tetragonal GeO₂, +4.5% isotropic strain within the (100) plane / PBEsol on HSE06 bands + spin-orbit coupling / electron mobility at 300 K (mean over directions) 506.3 cm²/(V s) / electron mobility at 300 K (in the strained plane, on average) 553.0 cm²/(V s) / electron mobility at 300 K (normal to the strained plane) 412.9 cm²/(V s)
w-BN (P63mc) / PBEsol on HSE06 bands + spin-orbit coupling / electron mobility at 300 K (mean over directions) 2502 cm²/(V s) / electron mobility at 300 K (in the basal plane) 2288 cm²/(V s) / electron mobility at 300 K (along c) 2929 cm²/(V s) / hole mobility at 300 K (mean over directions) 490.0 cm²/(V s) / hole mobility at 300 K (in the basal plane) 552.7 cm²/(V s) / hole mobility at 300 K (along c) 364.6 cm²/(V s); vs lab value: BN (F-43m): electron mobility 825 cm²/(V s) (295 K, Hall mobility, Hall effect); BN (cubic, F-43m): electron mobility 200 cm²/(V s) (300 K), hole mobility 500 cm²/(V s) (5e+18 carriers per cm³, Hall mobility, p-type), hole mobility 500 cm²/(V s) (300 K, p-type, acceptor concentration 5e18 cm-3); BN (zincblende, F-43m): electron mobility 200 cm²/(V s) (n-type, highest achieved, donor density 6e16 cm-3)
zinc-blende ZnO / PBEsol on HSE06 bands + spin-orbit coupling / electron mobility at 300 K (mean over directions) 311.0 cm²/(V s); vs lab value: ZnO (zincite, P63mc): electron mobility 200 cm²/(V s) (lattice mobility)